DFT results

| Crystal | Symmetry | Method | Volume [Å^3/atom] | observed |
|---|---|---|---|---|
| CsHoZnTe3 | Cmcm | r2SCAN+D3 | 35 | volume = 35.31 Å³/atom (153 K, diffraction) |
| Cu1 Fe1 S2 | #122 | PBE | 18 | volume = 18.22 Å³/atom (diffraction) |
| langasite-type Ca3Ga3TaSi2O14 | - | optB88-vdW | 12 | volume = 12.35 Å³/atom (diffraction) |
| half-Heusler ZrNiSn | F-43m | LDA | 18 | volume = 19.04 Å³/atom (diffraction) |